Simulation summary

Experimentally, Cd1 I2 O6 (P212121) has a volume of 15.86 Å³/atom (diffraction). When Cd1 I2 O6 in Cmc2_1 is calculated with r2SCAN+rVV10, the cell volume per atom is 14.7 Å³/atom.
When As4 Mg1 Rh6 in P-6m2 is calculated with PBE, the E_f is -0.52 eV atom⁻¹.
We ran our DFT code (PBE) on NiAl with 6% Pt substituted for Ni and found that its APB energy on the glide plane is 644 mJ/m², its antiphase boundary energy γ_APB in the cross-slip plane is 706 mJ/m² and its solute-induced change in lattice parameter is 0.972 %.
When sodium-doped Cu2O with a dopant concentration of 10^18 cm⁻³, grown at 880 °C with anion share 0.5 and a hydrogen partial pressure of 10^0 bar is calculated with VASP (PBEsol) (remark: hydrogen from H2 or its compound with the anion, whichever gives it the lower chemical potential), the acceptor level above the valence band maximum is 0.145 eV.
We ran r2SCAN+rVV10 on Cs3TeI in P21/m and found that its cell volume per atom is 52.0 Å³/atom.
As measured, SiC (hexagonal, P63mc) has a mean surface energy of 3 J/m². We ran r2SCAN+rVV10 on 3C-SiC(331) surface (remark: may be polar) and found that its specific surface energy is 3.96 J/m².
We ran our DFT code (PBEsol) on Si: the Si(001) surface with 2 Ge, 1 Si and 2 H added, structure c4ee3c and found that its total energy change from the initial state is -0.44 eV.
We ran r2SCAN on B1 Cd2 Hf1 in P-3m1 and found that its weighted surface energy of the Wulff shape is 1.11 J/m², its Wulff area fraction of the main facet family is 43 %, its Wulff shape flatness is 1.71, its elongation of the equilibrium crystal shape is 1, its particle sphericity from the Wulff construction is 0.87 and its formation energy at a particle size of 5 nm is -0.257 eV atom⁻¹.
When Cs1 Ge2 Pt2 in I4/mmm is calculated with PBE, the E_f is -0.31 eV atom⁻¹.
We ran r2SCAN+rVV10 on Ba1 Pt1 Rb1 Sr1 in P3m1 and found that its cell volume per atom is 50.7 Å³/atom.
We ran r2SCAN on Nb2TcRhAs2 in Pmc21 and found that its ρ is 9.58 g cm⁻³, its cohesive energy of the solid is 5.61 eV atom⁻¹ and its Fermi-level density of states is 0.288 per eV per atom.
When the H–Si–NH–Si(O)–F dimer structure at ε = −1% is calculated with PBE, the strain and crowding energy E_strain+crowding is 0.65 eV per dimer and the ionization energy is 4.82 eV.